rhombohedral La<sub>2</sub>(SeO<sub>4</sub>)<sub>3</sub> (space group R-3c)
functional: r2SCAN
volume per atom: 22.0 A^3/atom

orthorhombic TlNpF<sub>5</sub> (space group Immm)
functional: r²SCAN+U
volume per atom: 24.4 A^3/atom

tetragonal MgSO<sub>4</sub> (space group I-4)
functional: r2SCAN
volume per atom: 17.0 A^3/atom
lab value: MgSO4 (Pnma): volume = 11.35 Å³/atom (diffraction)

orthorhombic Zr<sub>3</sub>NiPt<sub>2</sub>Zn<sub>2</sub>Al (space group Amm2)
functional: r2SCAN
volume per atom: 16.9 A^3/atom

trigonal NiPd<sub>2</sub>F<sub>9</sub> (space group P321)
functional: r²SCAN+U
volume per atom: 12.9 A^3/atom

SrPdP2O7 (space group Imma)
functional: r2SCAN
volume per atom: 13.6 A^3/atom

monoclinic Ag<sub>3</sub>Sn<sub>4</sub>Se<sub>8</sub> (space group C2/m)
functional: r²SCAN+rVV10
volume per atom: 23.9 A^3/atom

monoclinic Na<sub>2</sub>PuAlH<sub>8</sub> (space group P2/m)
functional: r2SCAN
volume per atom: 10.1 A^3/atom

tetragonal Pd<sub>4</sub>Si (space group P4/nbm)
functional: r2SCAN
volume per atom: 15.0 A^3/atom

triclinic Fr<sub>3</sub>CoF<sub>6</sub> (space group P-1)
functional: r²SCAN+U
volume per atom: 22.0 A^3/atom

monoclinic BiCo<sub>4</sub>O<sub>8</sub> (space group C2/m)
functional: r²SCAN+U
volume per atom: 11.6 A^3/atom

CsYMnI6 (space group P312)
functional: r²SCAN+U+rVV10
volume per atom: 47.7 A^3/atom

monoclinic C<sub>12</sub>H<sub>24</sub>Br<sub>2</sub>CaN<sub>6</sub>O<sub>7</sub> (space group C2)
functional: r²SCAN+rVV10
volume per atom: 9.9 A^3/atom

triclinic C<sub>12</sub>H<sub>16</sub>Br<sub>4</sub>CuN<sub>2</sub> (space group P-1)
functional: r²SCAN+rVV10
volume per atom: 12.2 A^3/atom

orthorhombic BiMn<sub>2</sub>Se<sub>4</sub> (space group Cmcm)
functional: r2SCAN
volume per atom: 22.6 A^3/atom

tetragonal Mg<sub>2</sub>HfZrRh<sub>4</sub> (space group P4/mmm)
functional: r2SCAN
volume per atom: 16.0 A^3/atom

monoclinic Y<sub>2</sub>ScZrP<sub>4</sub> (space group P2/m)
functional: r2SCAN
volume per atom: 20.6 A^3/atom

triclinic Ca<sub>4</sub>NiCo<sub>3</sub>Si<sub>8</sub>O<sub>24</sub> (space group P1)
functional: r²SCAN+U
volume per atom: 11.1 A^3/atom

Cs3US4 (space group Cmmm, No. 65)
functional: r²SCAN+rVV10
volume per atom: 34.6 A^3/atom

tetragonal YbGa<sub>2</sub>Al<sub>2</sub> (space group I4/mmm)
functional: r2SCAN
volume per atom: 19.0 A^3/atom

monoclinic Y<sub>8</sub>RuZn<sub>2</sub> (space group C2/m)
functional: r2SCAN
volume per atom: 26.6 A^3/atom

orthorhombic Au<sub>2</sub>SiS<sub>3</sub> (space group Pnnm)
functional: r²SCAN+rVV10
volume per atom: 22.5 A^3/atom

monoclinic Tl<sub>3</sub>Tm<sub>2</sub>SbS<sub>6</sub> (space group C2/m)
functional: r²SCAN+rVV10
volume per atom: 25.1 A^3/atom

monoclinic AgSb<sub>3</sub>S<sub>6</sub> (space group P2<sub>1</sub>/m)
functional: r2SCAN
volume per atom: 23.8 A^3/atom